{"compound": "Sr2FeNbO6", "space_group": "P4/mmm", "method": "DFT-LDA", "remark": "doubtful: it includes the strain energy of another functional's geometry", "ΔHf [eV/atom]": -2.88}
{"compound": "B2 TiRu", "space_group": "Pm-3m, no. 221", "system": "-2.4% axial strain in the [110] direction", "method": "GGA-PBE", "atomic volume [Å³ per atom]": 14.5, "experiment": "unstrained TiRu (Pm-3m): volume = 14.42 Å³/atom (diffraction)"}
{"compound": "orthorhombic Ta3VO10", "space_group": "Amm2, no. 38", "method": "r2SCAN meta-GGA", "lattice parameter a [angstrom]": 7.011, "b [angstrom]": 7.035, "c [angstrom]": 9.271, "ρ_calc [g cm⁻³]": 5.474, "⟨dNN⟩ [angstrom]": 1.821}
{"compound": "rock-salt rubidium bromide", "method": "GGA-PBEsol", "conduction-band effective mass [m0]": 0.37}
{"compound": "orthorhombic Sr2ZrTiO6", "space_group": "Pmm2, no. 25", "system": "using the Ba2ZrTiO6 cell parameters", "method": "GGA-PBE", "conduction-band effective mass [m0]": 0.83}
{"compound": "monoclinic InSc5GaN7", "space_group": "Cm, no. 8", "method": "PET-OMat-S+D3(BJ) (machine-learned potential)", "remark": "without LO-TO splitting", "highest Γ-point phonon frequency [cm⁻¹]": 644}
{"compound": "tetragonal Ti2CoCu", "space_group": "P4/mmm, no. 123", "method": "GGA-PBEsol", "ΔHf [eV/atom]": -0.22}
{"compound": "cubic MgCdAl4O8", "space_group": "F-43m, no. 216", "method": "GGA-PBEsol", "theoretical direct gap Eg,dir [eV]": 3.565}